Calculated properties

Crystal  Space group  Case  Theory  Result  measured
SmCoSi (samarium cobalt silicide)  P4/nmm, #129  under 3 GPa  DFT (PBEsol)  cell length a 3.846 angstrom; lattice parameter c 6.880 angstrom; crystallographic density D_x 7.746 g/cm³; average nearest-neighbour interatomic distance 2.494 angstrom; minimum first-shell coordination distance d_min of Si 2.263 angstrom; largest Si–ligand distance in the first coordination shell 2.263 angstrom  SmCoSi (P4/nmm) at ambient pressure: a = 4.01, c = 6.776 Å
Bi2Si2O7  C2/m  -  HSE06 hybrid DFT  minimum first-shell coordination distance d_min of Si 1.624 angstrom; largest Si–ligand distance in the first coordination shell 1.646 angstrom  -